First-principles data

Formula  Symmetry  Case  Method  Remark  Result  expt.
Ag3NbSe4  #215  -  GGA-PBEsol  -  formation energy -0.38 eV/atom  -
LiAg4H5  #87  -  r²SCAN  -  formation energy 0.15 eV/atom  -
TiNbSi4  P-1  -  HSE  -  bulk modulus 157 GPa  -
Hf2TaN2  #166  -  r²SCAN  -  resistivity at 300 K 43.5 μΩ cm  -
Mg2LaSi2  #123  -  r²SCAN  doubtful  Drude plasma energy (along c) 2.928 eV; resistivity times mean free path, ρλ (along c) 36.50 10⁻¹⁶ Ω m²  -
Ca3N2  #167  -  optB88-vdW  -  volume 18.3 Å³/atom  -
Be3HgS3Se  P3m1  -  BLYP+U  doubtful  static dielectric constant 11.3  -
CaEuPdPtGe6  #38  -  r²SCAN  -  volume 20.0 Å³/atom  -
Cs2YAgBr6  #225  -  MACE-MPA-0 (machine-learned potential)  -  formation energy -1.74 eV/atom  -
Ge2BiSbSe6  #146  -  MACE-MPA-0+D3(BJ) (machine-learned potential)  -  shear modulus (Hill average) 10.54 GPa; Young's modulus (Hill average) 27.27 GPa; highest zone-centre vibration of the computed cell 295.4 cm⁻¹; energy of mixing from GeBiSe3 and GeSbSe3 in the R-3 structure 1.379 meV/atom; Poisson's ratio (Hill average) 0.294  -
CdSnO3  R-3c  -  PET-OMat-S (machine-learned potential)  without LO-TO splitting  highest zone-center phonon 664 cm-1  -
Mg3Cu2In  #123  -  GGA-PBEsol  -  lowest optical phonon at the zone centre (negative if imaginary) 63.10 cm⁻¹  -
ordered MgSn0.5Si0.5O3  #12  -  rigid-ion Morse (force field)  doubtful: the cell and its end members may not have kept one structure  energy of mixing from MgSiO3 and MgSnO3 in the Cmcm structure 27.19 meV/atom  -
Ca2SCl2  #164  -  vdW-DF3-opt2  -  volume 25.2 Å³/atom  -
TaNb3Au  #65  -  r2SCAN+SOC  doubtful: it includes the strain energy of another functional's geometry  energy of mixing from Ta4Au and Nb4Au in the Fmmm structure -11.39 meV/atom  -
ordered BeSn0.5Ge0.5As2  #82  +1% (001) biaxial strain  HSE  -  volume 21.2 Å³/atom  -
L12 ZrRh3  -  -  r²SCAN  -  lowest optical phonon at the zone centre (negative if imaginary) 153.0 cm⁻¹; electron-phonon coupling constant λ 0.426; electrons' mean free path at 300 K 7.309 nm  -
Ba2Y2Ag2S2TeSe3  Cm  -  GGA-PBEsol  -  electron effective mass 0.57 m_e  -
Au2Cu2TiS4  #121  -  BLYP  -  formation energy -0.47 eV/atom  -
Zr2HgN  #63  -  rev-vdW-DF2  doubtful: it includes the strain energy of another functional's geometry  formation energy -1.18 eV/atom  -
Cs2Rb2AuI2Cl  #10  -  r2SCAN+D4  -  highest zone-centre vibration of the computed cell 120.5 cm⁻¹  -
La2RhGe  #38  -  rMS-RPBEl  -  density of states within about 0.2 eV of the Fermi level 0.865 states/eV per atom; mean Fermi velocity 2.813 10⁵ m/s  -
BaNa2Mg  #225  -  r²SCAN  -  density of states within about 0.2 eV of the Fermi level 1.008 states/eV per atom; mean Fermi velocity 3.608 10⁵ m/s; Drude plasma energy (mean over directions) 3.503 eV; resistivity times mean free path, ρλ (mean over directions) 20.28 10⁻¹⁶ Ω m²  -
AlB2N3  #156  +1% (11-20) biaxial strain  GLLB-SC  -  calculated smallest direct gap 6.338 eV  -
CsAgOsO4  #82  -  r²SCAN  -  density 5.138 g/cm³; mean distance to the nearest neighbour 2.050 Å; lattice constant a 6.379 Å; lattice constant c 7.863 Å; mean distance from the Ag site to its 4 nearest neighbours 2.312 Å  -
ordered Ga0.25Al0.75N  #160  -  BEEF-vdW  -  calculated band gap 3.06 eV  Ga0.25Al0.75N (alloy, P63mc): band gap 5.2 eV (film, doped, 295 K, photoluminescence)
ordered Mg0.25Cd0.75Te  #215  -  SCAN+rVV10  -  formation energy -0.57 eV/atom  -
LaHf2Ga2  #139  -  r²SCAN  -  density 9.044 g/cm³; mean distance to the nearest neighbour 2.818 Å; lattice constant a 4.358 Å; lattice constant c 12.29 Å; mean distance from the Hf site to its 8 nearest neighbours 2.952 Å  -
LaRh2Si2C  I4/mmm  -  r²SCAN  -  lowest optical phonon at the zone centre (negative if imaginary) 99.06 cm⁻¹  -
MgAl2SnO6  #164  -  r2SCAN+D3(BJ)  without LO-TO splitting  highest zone-center phonon 986 cm-1  -
Li2ZnSnS3Se  #1  -  r²SCAN  -  formation energy -1.04 eV/atom  -
A15 V3Si  Pm-3n  -2% uniaxial strain along [110]  GGA-PBEsol  -  density of states within about 0.2 eV of the Fermi level 1.413 states/eV per atom; energy relative to the unstrained cell 0.820 meV/atom; uniaxial stress, positive in tension -2.666 GPa  -